crystal & space group & case & experiment & theory & bulk modulus [GPa] \\
\hline
SnSi$_2$Ge$_3$ & Imm2 & - & - & GFN1-xTB (tight binding) & 75 \\
AlPO$_4$ & I-4 & - & AlPO4 (berlinite, P3121): bulk modulus = 29.3 GPa (single crystal, 298 K, adiabatic) & PBE & 21 \\
Co$_3$Fe & Pm-3m & - & - & PET-OMat-S (machine-learned potential) & 183 \\
Zr$_3$InN$_4$ & Pm-3m & - & - & SevenNet-0 (machine-learned potential) & 245 \\
Sc$_2$LuAlO$_6$ & R3 & - & - & r²SCAN & 195 \\
CaTa$_2$O$_6$ & Fm-3m & - & - & r²SCAN & 223 \\
LiAl$_5$S$_8$ & F-43m & - & - & PBE & 76 \\
Li3NbO4 & Pnma & - & - & PET-OMat-S+D3(BJ) (machine-learned potential) & 57 \\
SnGe$_7$Si$_4$ & Cm & - & - & GFN1-xTB (tight binding) & 72 \\
IrNiCu$_2$ & Pmm2 & - & - & MACE-MPA-0 (machine-learned potential) & 172 \\
rock-salt TiN & - & - & bulk modulus = 318 GPa (rock-salt) & LDA & 326 \\
rutile SnO$_2$ & P4$_2$/mnm & rutile-type starting structure & bulk modulus = 218 GPa (rutile, K' fixed at 7) & rigid-ion Morse (force field) & 214 \\
wurtzite GaN & P6$_3$mc & under an applied pressure of 10 GPa & GaN (hexagonal, P63mc) at ambient pressure: bulk modulus = 188 GPa & PBEsol & 231 \\
LaBi & Fm-3m & lattice parameters set to LaSb values & LaBi (rock salt (B1), Fm-3m): bulk modulus = 52 GPa (powder, high-pressure synchrotron XRD) & PBE & 57 \\
ZrZn$_2$Al & P4/mmm & lattice parameters set to ZrZn$_2$Ga values & - & PBE & 100 \\
antiperovskite Co$_3$GaN & - & lattice parameters set to Cr$_3$GaN values & - & PBEsol & 175 \\